DFT results

potassium tetrafluoroaluminate (space group No. 119), on the lattice of KGaF4 by B3LYP -> calculated band gap 9.01 eV
Nb5P6 (space group No. 193) by AM05 -> calculated band gap 0.00 eV
cubic zinc telluride, -1.5% uniaxial strain along [110] by PBE0@PBE -> calculated band gap 2.62 eV; vs lab value: unstrained ZnTe (F-43m): band gap 2.26 eV (bulk)
ordered GaP0.5As0.5 (space group No. 8) by DFT-PBEsol -> calculated band gap 1.03 eV; vs lab value: GaP0.5As0.5 (alloy, F-43m): band gap 2.0 eV (300 K)
BST50 (space group No. 38), -1.5% biaxial strain in the (001) plane by DFT-PBE -> calculated band gap 1.89 eV; vs lab value: Ba0.5Sr0.5TiO3 (alloy, Pm-3m): optical gap 3.2 eV (film, spin-coated at 8000 rpm on Si(100), annealed 850 C, reflectance Tauc plot)
BeZnO2 (space group Pmn21) by PBEsol+D3 -> calculated band gap 2.19 eV
AlBP2 (space group No. 156) by DFT-HSE06 -> calculated band gap 1.06 eV
Zn10SSe8Te (space group No. 8), -3% biaxial strain in the (001) plane, other dimensions held by PBE0@PBE -> calculated band gap 2.81 eV
ordered ReSe1.25Te0.75 (space group No. 156), on the lattice of W4Se5Te3 by DFT (LDA) -> calculated band gap 0.00 eV
ordered WGe0.5Si1.5 (space group No. 38), +1.5% biaxial strain in the (100) plane by PBE+SOC -> calculated band gap 0.00 eV
Cr2IBr5, sheet, -1% biaxial strain in its plane by r2SCAN+rVV10 -> calculated band gap 2.04 eV
SnPt3S8, nanosheet by DFT-PBE -> calculated band gap 1.40 eV